Calculated properties

formula, symmetry, case, measured, method, remark, highest zone-center phonon frequency [cm⁻¹]
TiSiO4, I41/a, -, -, SevenNet-0 (machine-learned potential), without LO-TO splitting, 870
CdI2-type SiS2, -, under biaxial strain of +1.5% in the (0001) plane, "unstrained SiS2 (bulk chain structure of edge-sharing tetrahedra, Ibam): highest zone-centre phonon = 630 cm⁻¹ (Raman)", LDA, without LO-TO splitting, 556
NbSi2, No. 63, -, -, r2SCAN, without LO-TO splitting, 448
CsIrO2, No. 164, -, -, HSE06, without LO-TO splitting, 517
SrLi4P2, No. 166, -, -, r2SCAN, without LO-TO splitting, 453
ordered Cs0.25Rb0.5K0.25H, No. 123, -, -, HSE06, without LO-TO splitting, 626
Mg4PdAl, I422, -, -, HSE06, without LO-TO splitting, 324
Ca2Al2Se5, No. 164, under biaxial strain of +1% in the (0001) plane, -, r2SCAN+D3(BJ), without LO-TO splitting, 471
Sn3Si6C, No. 44, under biaxial strain of +1% in the (001) plane, -, PBEsol, without LO-TO splitting, 476
La3LuAg4O4, I4mm, -, -, r2SCAN, without LO-TO splitting, 562
Ir4Ga3Ge, No. 123, -, -, PBEsol, without LO-TO splitting, 259
L12 Ni3Sn, Pm-3m, -0.8% uniaxial strain along [001], -, HSE06, without LO-TO splitting, 260
In3AlNAs3, No. 25, at p = 2 GPa, -, HSE06, without LO-TO splitting, 445
PdAu2Zn2, No. 166, at p = 4.5 GPa, -, SevenNet-0 (machine-learned potential), without LO-TO splitting, 157
W2TiSiC4, P3m1, -1% biaxial strain in the (0001) plane, -, PBEsol, without LO-TO splitting, 768
MoPt2-type VNi2, -, -, -, WC, without LO-TO splitting, 273